{"compound": "monoclinic LiBO2 (lithium metaborate)", "space_group": "No. 15", "method": "HSE06+D3", "V/N [Å³ per atom]": 9.6, "experimental value": "LiBO2 (P21/c): volume 9.26 Å³/atom (diffraction)"}
{"compound": "tetragonal CuInTe2 (copper indium ditelluride)", "space_group": "No. 122", "system": "-1.5% biaxial strain in the (110) plane, other dimensions held", "method": "PBEsol+D3", "strain energy per atom [meV per atom]": 5.640, "half-trace of the in-plane stress tensor (compression negative) [GPa]": -2.082}
{"compound": "tetragonal SiS2", "space_group": "I-42d", "method": "DFT (LDA)", "V/N [Å³ per atom]": 20.4, "experimental value": "volume 21.34 Å³/atom (diffraction)"}
{"compound": "CsZnAs", "space_group": "C2/m", "method": "DFT-PBEsol", "remark": "doubtful", "static relative permittivity": 12.3}
{"compound": "Be2Mg2STe3", "space_group": "P-4m2", "method": "vdW-DF3-opt1", "E_form [eV/atom]": -0.70}
{"compound": "monoclinic Ba2Ag5LaSe5S", "space_group": "No. 8", "system": "-0.5% biaxial strain in the (010) plane", "method": "DFT-PBEsol", "lowest zone-centre optic mode frequency (negative when imaginary) [1/cm]": 34.67}
{"compound": "rhombohedral Ag2Li2SrP2", "space_group": "No. 166", "method": "revPBE0", "calculated band gap [eV]": 1.65}
{"compound": "rhombohedral HgHfF6", "space_group": "No. 148", "method": "DFT-PBEsol", "average electron effective mass [m_e]": 0.72}
{"compound": "tetragonal YNi2B2C (yttrium nickel borocarbide)", "space_group": "No. 139", "method": "DFT-PBEsol", "room-temperature resistivity [μΩ-cm]": 28.7, "experimental value": "resistivity 50 μΩ cm (polycrystal, 300 K, four-probe)"}
{"compound": "trigonal Ga2Al2N3As", "space_group": "No. 156", "system": "at 10 GPa", "method": "DFT-r2SCAN", "average DOS within approximately ±0.2 eV of the Fermi level [states/eV per atom]": 0.125}
{"compound": "rhombohedral SnSb2Te4", "space_group": "No. 166", "system": "-1.5% uniaxial strain along [1-100]", "method": "DFT-HSE06", "calculated band gap [eV]": 0.53}
{"compound": "NaInTe2", "space_group": "C2", "method": "PET-MAD-S 1.6 (machine-learned potential)", "isotropic shear modulus μ (Hill approximation) [GPa]": 11.09, "Hill Young's modulus E_H [GPa]": 28.55, "isotropic Poisson ratio (VRH)": 0.287, "isotropic aggregate V_P [km/s]": 2.748, "shear sound speed (polycrystalline) [km/s]": 1.501, "θ_D from elastic constants [K]": 155.1}
{"compound": "orthorhombic TaTiGe", "space_group": "No. 69", "method": "DFT-r2SCAN", "E_form [eV/atom]": -0.51}
{"compound": "yttrium hypocarbide electride", "space_group": "No. 166", "system": "+1.5% shear strain between [11-20] and [1-100]", "method": "DFT-r2SCAN", "average DOS within approximately ±0.2 eV of the Fermi level [states/eV per atom]": 0.770, "average Fermi velocity [10⁵ m/s]": 2.299, "strain energy per atom [meV per atom]": 0.837, "shear stress component [GPa]": 0.777}
{"compound": "tetragonal Co2TaSi2", "space_group": "No. 139", "method": "HSE12s", "average DOS within approximately ±0.2 eV of the Fermi level [states/eV per atom]": 0.315}
{"compound": "orthorhombic ordered AlAs0.5Sb0.5", "space_group": "No. 31", "method": "PET-OMAD-S (machine-learned potential)", "lowest zone-centre optic mode frequency (negative when imaginary) [1/cm]": 46.05, "direction-averaged lattice contribution to the thermal conductivity at 300 K [W/(m K)]": 23.35, "average κ_L at 300 K (isotopically pure) [W/(m K)]": 23.62}